Compound  Space group  System  Functional  Remark  Result  lab value
orthorhombic Al2In2N2PAs  #25  under biaxial strain of +2% in the (100) plane  DFT-LDA  without LO-TO splitting  highest-frequency Γ mode without LO–TO splitting 545 1/cm  -
rhombohedral ordered InP0.4Sb0.6  #160  -  GGA-PBEsol  -  E_form -0.07 eV atom⁻¹  -
Ba3In2O6  I4/mmm  +2% biaxial strain in the (110) plane, other dimensions held  r²SCAN  -  mean NN distance 2.282 Å; minimum distance from In to its nearest neighbors 2.093 Å; longest In–neighbour distance in the first coordination sphere 2.162 Å  -
orthorhombic Sr2K2AsPO8  #38  constrained to the Sr2Ag2AsPO8 lattice  HSE  -  calculated E_g 6.13 eV  -
tetragonal Mg2Pd  #140  -  TPSS  doubtful  DOS within ~0.2 eV of E_F 0.265 states/eV per atom  -
tetragonal BeOsPb  #107  -  LAK  -  E_form 0.43 eV atom⁻¹  -
orthorhombic Zr3TaC4  #65  -  HSE  -  E_form -0.99 eV atom⁻¹  -
IrAg2In3  P2/m  -  HSE12s  -  average volume per atom 19.2 Å3/atom  -
PtAg3  Pm-3m  at 8 GPa  r²SCAN  -  average volume per atom 15.8 Å3/atom  -
rhombohedral NiY2GeO6  #148  -  GW (G₀W₀@r2SCAN)  -  calculated E_g 4.86 eV  -
LiRuF6  P312  +1% biaxial strain in the (11-20) plane  HSE  -  total magnetic moment per atom 0.38 Bohr magnetons per atom  -
trigonal Fe2Si  #164  under biaxial strain of +1% in the (0001) plane  HSE  -  calculated E_g 0.00 eV  -
hexagonal Li2Sr2PAs  #187  -  r2SCAN+D3(BJ)  -  conduction-band effective mass 0.45 m0  -
monoclinic Cu2InGaSe2Te2  #5  under biaxial strain of +1.5% in the (001) plane  HSE  -  calculated E_g 0.93 eV  -
WCuIrRh  I-4m2  -  GGA-PBEsol  without LO-TO splitting  highest-frequency Γ mode without LO–TO splitting 221 1/cm  -
TaPt2  Immm  -  r2SCAN+SOC  -  average volume per atom 15.8 Å3/atom  TaPt2 (Cmcm): volume = 15.90 Å³/atom (diffraction)
orthorhombic Cd4BeSe2Te3  #44  -  HSE  -  average volume per atom 30.0 Å3/atom  -
cubic ordered Ta0.25Nb0.75C  #221  -  r2SCAN+SOC  -  DOS within ~0.2 eV of E_F 0.348 states/eV per atom  -
B2 CoAl  -  +3.6% [110]/[001] shear strain  PET-MAD-S 1.6 (machine-learned potential)  without LO-TO splitting  highest-frequency Γ mode without LO–TO splitting 380 1/cm  -
rhombohedral Na2TaBiO6  #146  (10-10) biaxial strain, ε_∥ = +1.6%, ε_⊥ = 0  r²SCAN  -  mean NN distance 2.074 Å; minimum distance from Na to its nearest neighbors 2.362 Å; longest Na–neighbour distance in the first coordination sphere 2.392 Å  -
LaAgSeTe  R-3m  -  HSE  -  calculated smallest direct gap 2.288 eV; directional harmonic mean hole mass ⟨1/m_h*⟩⁻¹ 0.667 m0  -
In2Sn2IBr5  Cm  -  PET-MAD-S 1.6 (machine-learned potential)  -  Hill shear modulus 3.24 GPa; E_VRH 8.80 GPa; maximum zone-centre phonon frequency ω_max of the modelled cell 162.7 1/cm; InSnI3–InSnBr3 mixing energy (C2/m endmembers as reference) 1.606 meV/atom; Poisson's ratio (Hill) 0.356; isotropic aggregate V_P 1.814 km s⁻¹  -
trigonal GaWCN  #156  -  AM05  -  DOS within ~0.2 eV of E_F 0.240 states/eV per atom; mean Fermi speed 4.520 10⁵ m/s  -
cubic AgCuSi  #216  -  r²SCAN  -  E_form 0.24 eV atom⁻¹  -
orthorhombic Sc2HfO2  #71  -  GGA-PBEsol  -  DOS within ~0.2 eV of E_F 0.576 states/eV per atom; Hill shear modulus 74.85 GPa; E_VRH 194.1 GPa; Poisson's ratio (Hill) 0.296; isotropic aggregate V_P 5.863 km s⁻¹; speed of sound (shear waves, polycrystal) 3.155 km s⁻¹  -
rhombohedral ordered MgS0.8Se0.2  #160  -  HSE03  -  conduction-band effective mass 0.25 m0  -
trigonal Th2NAsO  #156  (0001) biaxial strain, ε_∥ = +1.5%, ε_⊥ = 0  SCAN+rVV10  -  energy relative to the unstrained structure 8.152 meV/atom; mean in-plane stress σ_∥ (positive = tensile) 4.441 GPa  -
tetragonal MoCo  #123  under biaxial strain of +1% in the (001) plane  BEEF-vdW  without LO-TO splitting  highest-frequency Γ mode without LO–TO splitting 227 1/cm  -
orthorhombic In3Al2P3As2  #44  -  optB86b-vdW  -  average volume per atom 24.8 Å3/atom  -
SrPtSi3  Fmm2  -  HSEsol  -  calculated E_g 0.00 eV  -
Mg4Co  I4/m  -  GGA-PBEsol  -  softest optical mode frequency at q = 0 (negative if unstable) 161.9 1/cm  -
rhombohedral RbSrCaO6I  #146  under 5 GPa  PBEsol0  -  calculated smallest direct gap 6.330 eV  -